First-principles data

Q: What does DFT-HSE06 give for RaSn$_2$O$_5$ (space group P$\bar{1}$)?
A: The V/N is 17 A^3/atom.

In the lab, BaAl2Te4 (P4/nbm) shows a volume of 34.77 Å³/atom (diffraction).
Q: What does r2SCAN+rVV10 give for BaAl$_2$Te$_4$ (space group Fddd)?
A: The V/N is 35 A^3/atom.

Task: estimate the DFT-r2SCAN result for Mo$_2$SnB$_2$ (space group I$\bar{4}$m2).
Answer: V/N 13 A^3/atom

Q: What does DFT-r2SCAN give for CsHf$_5$Zr$_2$N$_8$ (space group R$\bar{3}$m)?
A: The V/N is 13 A^3/atom.